crystal & symmetry & case & functional & remark & result & lab value \\
\hline
GaSe & Fm-3m & - & PBE+D4 & - & formation energy -0.40 eV per atom & GaSe (P-6m2): formation enthalpy -159 kJ/mol (298 K) \\
CdZnSe2 & P3m1 & +1% biaxial strain in the (0001) plane & GGA-PBEsol & - & strain energy 1.264 meV atom⁻¹; mean biaxial stress (tension positive) 0.942 GPa & - \\
CdZnO2 & P3m1 & - & vdW-DF2 & - & compression modulus 101 GPa & - \\
FeCoMnNi & Pmmm & on the lattice of FeCoPtNi & LDA (VWN) & - & computed E_gap 0.00 eV & - \\
SnSe & - & sheet, +2% biaxial strain in its plane & GLLB-SC & - & computed E_gap 1.70 eV & - \\
GaIn5N6 & Cm, #8 & - & GGA-PBE & - & mean In-site bond distance (CN = 4) 2.178 Å & - \\
BaSrTi2O6 & Amm2, #38 & - & GGA-PBEsol & - & mass density 5.625 g/cm^3; average nearest-neighbor distance 2.073 Å; a-axis lattice constant 7.861 Å; cell length b 5.589 Å; cell length c 5.599 Å; mean Ti-site bond distance (CN = 6) 1.976 Å & - \\
α-GeTe & - & +2.4% [0001] uniaxial strain & GGA-PBEsol & without LO-TO splitting & highest phonon wavenumber at q = 0 (without LO–TO splitting) 134 cm-1 & unstrained GeTe (rhombohedral, R3m): highest zone-centre phonon 122 cm⁻¹ (A1 mode, Raman) \\
TiSiO4 & F-43m, #216 & -0.75% biaxial strain parallel to (001) & GGA-PBE & - & volume per atom 20.9 A^3/atom & - \\
HgBeS2 & P3m1, #156 & - & revPBE & - & m_h* (harmonic average over directions) 0.422 m_e & - \\
Cd2PF & R-3m, #166 & 5 GPa & DFT-LDA & doubtful & DOS within ~0.2 eV of E_F 0.045 states/eV per atom & - \\
PdAu2Sn & F-43m, #216 & - & LDA (VWN) & - & DOS within ~0.2 eV of E_F 0.341 states/eV per atom; Fermi velocity averaged over the Fermi surface 9.089 10⁵ m/s & - \\
ZrGeTe & P4/nmm, #129 & - & r²SCAN & - & compression modulus 41 GPa & - \\
SrIn2Si2 & I4/mmm, #139 & - & GGA-PBEsol & - & DOS within ~0.2 eV of E_F 0.431 states/eV per atom & - \\
Cr2As & P4/nmm, #129 & - & PET-OMat-S (machine-learned potential) & - & volume per atom 13.4 A^3/atom & volume 13.64 Å³/atom (diffraction) \\
beta-Ag8SnSe6 & - & +3.6% [010]/[001] shear strain & PET-OMAD-S (machine-learned potential) & - & strain energy 0.977 meV atom⁻¹; shear stress 0.399 GPa & - \\
CoNiCuSn & P21/m, #11 & -1.5% [001] uniaxial strain & vdW-DF-cx & - & total magnetic moment per atom 0.30 μB/atom & - \\
FeI3O9 & P63, #173 & +2.4% [0001] uniaxial strain & optB88-vdW & not the ground state; doubtful & total magnetic moment per atom 0.38 μB/atom & - \\
Al2NP & P3m1 & +2% biaxial strain in the (0001) plane, other dimensions held & GGA-PBEsol & - & lowest optical-branch frequency at the BZ center (negative for an imaginary mode) 145.4 cm-1 & - \\
NiBr2 & R-3m, #166 & +2.4% biaxial strain in (0001), no Poisson relaxation & PBE+D3(BJ) & - & computed E_gap 0.68 eV & unstrained NiBr2 (R-3m): band gap 3.5 eV (single crystal, 100 K, photoconductivity) \\
SnSi7C8 & Cm, #8 & 3 GPa & r²SCAN & - & a-axis lattice constant 21.18 Å; cell length b 3.122 Å; cell length c 5.416 Å; mass density 3.946 g/cm^3; average nearest-neighbor distance 1.884 Å; shortest Sn–X distance (X in the first shell) 2.053 Å & - \\
RhCo & P-6m2 & +3% biaxial strain in the (0001) plane & GGA-PBE & - & total magnetic moment per atom 1.21 μB/atom & - \\
MoW3Te8 & Pm, #6 & -2.4% [100] uniaxial strain & PBE+D3(BJ) & - & shortest Te–X distance (X in the first shell) 2.707 Å & - \\
Er6MnSi2S14 & P3, #143 & - & GGA-PBE & - & volume per atom 20.4 A^3/atom & - \\